formula	symmetry	case	theory	result	experiment
SrCO₃	P2₁/m	-	DFT-PBEsol	cell volume per atom 13.2 Å^3/atom	SrCO3 (Pnma): volume = 12.95 Å³/atom (diffraction)
GdCu	-	(110) surface slab, approximately 12 Å thick, with Mg on the outermost Cu sites	DFT-PBEsol	work function Φ 3.85 eV	-